Simulation summary

Formula; Space group; System; Method; Remark; Result; lab value
AgAl5S8; F-43m; neutral S vacancy (next to 4 Al), 28-atom cell, from the pure elements; vdW-DF-cx; doubtful: it includes the strain energy of another functional's geometry; defect formation energy 4.06 eV; -
zinc-blende InP; F-43m; (110) surface, 14.5 Å film; PBE0@PBE; -; ionization potential 5.91 eV; ionisation energy = 5.85 eV ((110) face, photoemission)
BN; P6̄m2; C_N (site 1 of 2), 1-in-18 replacement; rSCAN; -; "net spin moment of the cell 1 μB; largest spin moment on one atom 0.311 μB"; -
Hf2Ti2CN3; R-3m; neutral C vacancy, 32-atom cell; DFT-PBE; -; "mean outward shift of the defect site's first shell of neighbours 0.046 Å; largest shift of a host atom 0.048 Å"; -
SnBiSbTe₄; R3m; two-dimensional structure, thickness of 2 layers; DFT-PBE; doubtful; ionization potential 4.74 eV; -
SiH; P3̄m1; Al_Si, 1-in-18 replacement; r2SCAN+D3(BJ); -; "computed widest gap near the Fermi level 1.962 eV; computed gap between filled and empty levels 0.000 eV"; -
WMoSe4; P-6m2; neutral H interstitial, 24-atom cell; PBE+D3(BJ); -; "computed widest gap near the Fermi level 0.506 eV; computed gap between filled and empty levels 0.000 eV"; Mo0.5W0.5Se2 (monolayer, P63/mmc): optical gap = 1.65 eV (monolayer, 12 K, photoluminescence)
Ba₃SiO₅; I4/mcm; -; HSE06@PBE; -; computed band gap 5.16 eV; -
Ge2SSe; Pmc21; sheet, 2 layers; DFT-PBEsol; -; hole mass (harmonic mean over directions) 0.433 m_e; -
As₂Se₃; C2/m; -; PET-OMAD-S+D3(BJ) (machine-learned potential); -; volume 21.3 Å³ per atom; volume = 23.13 Å³/atom (diffraction)
FeTi₂S₂Se₂(010) slab; C2/m; slab thickness = 8.4 Å; DFT-r2SCAN; doubtful; surface energy 0.85 J/m²; -
InGaAlAs₃; P3m1; -; rSCAN; -; "computed widest gap near the Fermi level 0.395 eV; computed gap between filled and empty levels 0.395 eV"; -
Rb2Se3; Cmc21; (110) surface, 12.5 Å film; DFT-PBEsol; -; surface energy 0.18 J/m²; -
Heusler VMn₂Al(110) slab; -; slab thickness = 8.1 Å; DFT-r2SCAN; doubtful: it includes the strain energy of another functional's geometry; surface energy 2.02 J/m²; -
Mg₂SnSiN₄; I4̄; B_Si, 1-in-4 replacement; DFT-PBE; -; "net spin moment of the cell 0.999 μB; largest spin moment on one atom 0.126 μB"; -
ordered Hf₀.₅Zr₀.₅N; P4/nmm; -; DFT-PBEsol; -; "lattice constant a 3.198 Å; lattice constant c 9.059 Å"; -
InAlAsSb(112̄0) slab; P3m1; slab thickness = 13.0 Å; DFT-PBEsol; -; ionization potential 4.92 eV; -
SrCaTi₂O₆(100) slab; I4̄2m; slab thickness = 10.9 Å; DFT-PBEsol; -; electron affinity 3.43 eV; -
RuO₂(100) slab; P4₂/mnm; slab thickness = 4.5 Å; DFT-PBEsol; -; "mean distance to the nearest neighbour 1.888 Å; distance between the film's outermost nuclei 3.967 Å; shortest distance between two atoms 1.885 Å"; -
HfTiVN3; P3m1; neutral Ti-on-Hf antisite, 24-atom cell, from the pure elements; PET-OMat-S (machine-learned potential); -; defect formation energy 0.04 eV; -
Heusler Co₂FeSi(110) slab; -; slab thickness = 7.9 Å; DFT-PBE; -; "mean distance to the nearest neighbour 2.385 Å; distance between the film's outermost nuclei 6.044 Å; shortest distance between two atoms 2.338 Å"; -
R8 Si; R3̄; Siᵢ (q = 0), relative to the pure elements, supercell of 32 atoms; modified Tersoff (force field); doubtful: it relaxed to a cell whose proportions differ from the given one's by over 8%; defect formation energy 1.90 eV; -
AgFeAs(001) slab; P4/nmm; slab thickness = 6.0 Å; DFT-PBEsol; doubtful; "mean distance to the nearest neighbour 2.487 Å; distance between the film's outermost nuclei 3.825 Å; shortest distance between two atoms 2.375 Å"; -
hexagonal MoP(112̄0) slab; -; slab thickness = 4.9 Å; optB88-vdW; -; work function 4.98 eV; -
CuPt-ordered In₀.₅Ga₀.₅P(112̄0) slab; -; slab thickness = 8.0 Å; PBE0@PBE; -; computed smallest direct gap 2.937 eV; bulk In0.5Ga0.5P (CuPt-ordered, R3m): band gap = 1.85 eV (298 K, ordered alloy, smallest gap observed)
Pd; Fm3̄m; -; DFT-PBEsol; -; "density of states within about 0.2 eV of the Fermi level 2.269 states/eV per atom; mean Fermi velocity 2.767 10⁵ m/s"; -
HSnPO₃; Cc; two-dimensional structure, thickness of 2 layers; r2SCAN+rVV10; -; "height between the outermost atoms 10.68 Å; mean spacing of the layers 6.083 Å"; -
RhPt(101̄0) slab; R3̄m; slab thickness = 5.5 Å; DFT-PBEsol; -; work function 5.27 eV; -
wurtzite ZnSe(101̄0) slab; P6₃mc; slab thickness = 13.8 Å; GLLB-SC; -; computed band gap 2.90 eV; bulk ZnSe (wurtzite, P63mc): band gap = 2.8 eV (0 K, direct)
Na4SiGeS4O2; Cm; -; DFT-PBEsol; -; hole mass (harmonic mean over directions) 1.797 m_e; -
ordered W₀.₅Mo₀.₅Si₂(100) slab; C2/m; slab thickness = 7.8 Å; DFT-PBEsol; -; "mean distance to the nearest neighbour 2.529 Å; distance between the film's outermost nuclei 6.296 Å; shortest distance between two atoms 2.517 Å"; -
TaNbN2; P-6m2; (11-20) surface, 8.9 Å film; DFT-PBE; -; density of states within about 0.2 eV of the Fermi level 0.548 states/eV per atom; -